Computed values

compound	space group	expt.	method	result
rock salt strontium selenide	-	-	optB88-vdW	C$_{33}$ 105 GPa; C$_{44}$ 21.4 GPa; C$_{66}$ 21.4 GPa
NaCeP2Se6	P21/c	-	rev-vdW-DF2	spin moment at the Ce site 0.99 μB
orthorhombic zinc monoantimonide	-	longitudinal speed of sound 3.912 km/s (300 K, Hill average of the ultrasonic elastic constants of Balazyuk et al.), transverse speed of sound 2.245 km/s (300 K, Hill average of the ultrasonic elastic constants of Balazyuk et al.), Debye temperature 225 K (orthorhombic, 80 K)	PBE+D3	longitudinal sound speed 3.85 km s⁻¹; transverse acoustic velocity 2.17 km s⁻¹; θ$_{Debye}$ 248 K
spinel ZFO	Fd-3m	ordered moment 3 μB (single crystal, for Fe, 6 K, single-crystal neutron diffraction)	vdW-DF2	spin moment at the Fe site 3.61 μB; spin moment at the O site 0.08 μB